Computed values

When VRh2Al2 in P4mm is calculated with r2SCAN, the mass per unit volume is 7.75 g/cm^3, the ΔE vs. competing phases is 7 meV/atom, the atomisation energy per atom is 5.48 eV/atom and the D(E_F) is 0.27 per eV per atom.
When V2Sb in I4/mmm (double counting: fixed, kelvin: 600) is calculated with PBEsol+DMFT at 600 K with a fixed double counting, paramagnetic, the paramagnetic DMFT band gap is 0.0 eV, the DMFT mass enhancement is 1.7, the γ per formula unit (DMFT) is 9.4 mJ/(mol K²), the maximum persistent local magnetic moment along one axis in the paramagnetic state (DMFT) is 0.7 Bohr magnetons and the largest DMFT instantaneous on-site magnetic moment (z component) is 2.08 Bohr magnetons.
We ran PBE on LaCu₄Mn₃O₁₂ in R3̄ and found that its formation enthalpy is -1.41 eV/atom.
When MnNi₆AlH in F4̄3m (transition: Curie) is calculated with PBE linear response, Monte Carlo, the Curie point from linear-response theory is 456 K.
We ran PBE+U on Sr2CrOsO6 in R-3 and found that its magnetic moment is 0.00 μB per atom. In the lab, it shows a saturation moment per atom of 0.022 μB (polycrystal, 4.5 K, vibrating-sample magnetometry up to 35 T).
When Sm₃MnPO₃Te in P4/nmm is calculated with r2SCAN, the mean atomic volume is 18.9 Å³ per atom.
We ran r2SCAN+U on Na3W2O7 in I4/mmm and found that its mean atomic volume is 12.3 Å³ per atom.
When Ca₁₃Ni₂Sn₂ in Immm is calculated with r2SCAN, the mean atomic volume is 32.7 Å³ per atom.
When CsTaS₃ in Cmc2₁ is calculated with GW (G0W0@r2SCAN), the calculated bandgap is 1.56 eV.
When Cd₁₃Sb₁₀ in P1̄ is calculated with r2SCAN+rVV10, the magnetic moment is 0.00 μB per atom.
We ran r2SCAN on Na₂AuF₅ in Immm and found that its mass per unit volume is 5.00 g/cm^3 and its atomisation energy per atom is 3.34 eV/atom.
We ran HSE06 on LiTmO2 in I41/amd and found that its mass per unit volume is 7.16 g/cm^3 and its ΔE vs. competing phases is 14 meV/atom.